Calculated properties

* monoclinic TaVO5 in P21/m, N_O (site 2 of 5), 10% N doping: r²SCAN (remark: doubtful) largest local spin magnetic moment μ_spin 0.507 Bohr magnetons
* orthorhombic VNbO4(100) slab in Imm2, d_slab = 6.0 Å: PET-OMat-S (machine-learned potential) surface energy σ 0.37 J m-2
* tetragonal RuIrCo3 in I4mm: PBEsol length of lattice vector a 2.611 Å, cell length c 17.28 Å, ρ 13.25 g/cc, mean nearest-neighbor separation 2.484 Å, minimum interatomic distance 2.426 Å
* orthorhombic Na2Se2S in Cmc21: r²SCAN conduction-band effective mass 0.40 m0
* cubic SnZr3O4F6 in Fm-3m: PBE hole eff. mass (directional harmonic avg.) 0.814 m0
* cubic PtBiTe(001) slab in P213, d_slab = 10.1 Å: PBE electron work function 4.28 eV
* Mg2CdZnO4 in P3m1, (11-20) surface, 6.6 Å film: PBE (remark: doubtful: it includes the strain energy of another functional's geometry) surface energy σ 1.14 J m-2
* monoclinic Ta3Nb4VC8 in Cm: PBEsol DOS within ~0.4 eV of EF 0.735 states/eV per atom
* BaHfAl4 in F-43m, Ti substituting for Hf, 1 in 4: PET-OMat-S (machine-learned potential) ΔE_sub 0.31 eV
* orthorhombic IrCu2Al3 in Cmmm, neutral V_Al (8-fold site), 24 atoms per supercell, pure elements as reference: rSCAN (remark: doubtful: it includes the strain energy of another functional's geometry) ΔEf 1.35 eV
* monoclinic WMoS2Se2 in Cm: LDA theoretical band gap Eg 0.82 eV; vs lab value: WMoS2Se2 (alloy, P63/mmc): optical gap = 1.74 eV (nanostructure, UV-Vis absorbance)
* trigonal Al6P2NAs3 in P31m: PBE0 theoretical band gap Eg 2.27 eV
* 2H-aluminum monophosphide(11-20) slab, d_slab = 11.7 Å: PBE electron affinity 3.88 eV
* trigonal InGaN2 in P3m1, neutral In_Ga, 36-atom simulation cell: HSE06@PBE theoretical largest energy gap near the Fermi level 1.369 eV, theoretical E_LUMO − E_HOMO 1.369 eV; vs lab value: In0.5Ga0.5N (alloy, wurtzite, P63mc): band gap = 1.75 eV (film, 295 K, optical absorption)
* monoclinic W2SSe3 in C2/m, isolated sheet, 1 layer thick: PBE+D3(BJ) (remark: doubtful) ionization potential (IP) 5.03 eV
* rhombohedral GeSb2Se2Te2 in R3m: rVV10 formation energy per atom -0.17 eV per atom